First-principles data

When the (001) surface plane of B20 PtAl (9.7 Å thick film) is calculated with optB86b-vdW, the density of states within about 0.2 eV of the Fermi energy is 0.295 states/eV per atom. When ordered Ir3Te7.5Se0.5 (space group P-1, #2) (two widely spaced dopants) is calculated with rMS-RPBEl, the density of states within about 0.4 eV of the Fermi energy is 0.321 states/eV per atom. We ran GGA-PBEsol on the point defect Cu(Pt) in Mg2PtSn (space group P4/mmm, #123) (substitution level 1/8) and found that its substitution energy E_sub is 1.51 eV. We ran GGA-PBEsol on the point defect Pb(Ag) in TiMo5IrAg (space group Pmm2, #25) (substitution level 1/4) and found that its substitution energy E_sub is 0.28 eV. When the neutral point defect Va(La) in La3ZrSb5 (space group P63/mcm, #193) (36-atom simulation cell) is calculated with HISS, the density of states within about 0.4 eV of the Fermi energy is 0.344 states/eV per atom. When the point defect Ge(C) (site 1 of 5) in silicon carbide (space group P3m1, #156) (substitution level 1/35) is calculated with AM05, the calculated largest gap near EF is 1.317 eV and the calculated energy gap between occupied and unoccupied states is 1.317 eV. Measurements on undoped SiC (6H) find a band gap of 3.03 eV (indirect; same value listed for 0 K and room temperature). We ran r²SCAN on the (11-20) surface plane of MgCo4Ga3 (space group R-3m, #166) (4.0 Å thick film) (remark: doubtful) and found that its WF is 3.98 eV. We ran PET-MAD-S 1.6 (machine-learned potential) on the (10-10) surface of Sc6PtTe2 (space group P-62m) (6.7 Å film) and found that its surface energy σ is 0.92 J/m^2. When the (110) surface plane of CrRuIrGa (space group F-43m, #216) (6.3 Å thick film) is calculated with PBEsol+DMFT (remark: not the ground state), the maximum long-time d-shell magnetic moment in the paramagnetic phase is 2.978 μ_B and the highest instantaneous on-site magnetic moment of the d electrons is 3.338 μ_B. When the (001) surface of YAl (space group Cmcm) (8.8 Å film) is calculated with MACE-MPA-0 (machine-learned potential), the surface energy σ is 1.14 J/m^2. We ran rev-vdW-DF2 on AgNCO (space group P21/m, #11) and found that its b-axis lattice constant is 5.796 angstrom, its unit cell dimension c is 5.781 angstrom, its density ρ is 4.037 g/cc, its average distance from each atom to its closest neighbor is 1.439 angstrom and its mean interatomic distance between silver and its 2 nearest neighbouring atoms is 2.141 angstrom. Experiment gives it a = 5.474, b = 6.378, c = 3.417 Å (neutron powder diffraction, on the paper's own axes) and a density of 4 g/cm³ (cyanate). When CaPd2P2 (space group P2/m) is calculated with r²SCAN, the density of states within about 0.4 eV of the Fermi energy is 0.341 states/eV per atom.